Calculated properties

| crystal | space group | theory | V/N [A^3/atom] | measured |
|---|---|---|---|---|
| C15 CaPt2 | Fd-3m | PBE | 19.1 | - |
| monoclinic Cu₂NiTiO₄ | P2/m, No. 10 | r2SCAN+U | 11.2 | - |
| orthorhombic Li₂Si₂O₅ | Aea2, No. 41 | r2SCAN | 11.0 | Li2Si2O5 (Ccc2): volume = 11.23 Å³/atom (293 K, diffraction) |
| orthorhombic Th₂ONTe₂ | Immm, No. 71 | r2SCAN | 23.8 | - |
| monoclinic Rb₂AgInF₆ | C2/c, No. 15 | r2SCAN | 18.9 | - |
| spinel HgCr₂S₄ | - | r2SCAN+rVV10 | 19.2 | - |
| hexagonal SrPt₂Au₃ | P6/mmm, No. 191 | r2SCAN | 20.2 | - |
| monoclinic MnFe₄O₈ | C2/m, No. 12 | r2SCAN+U | 10.8 | - |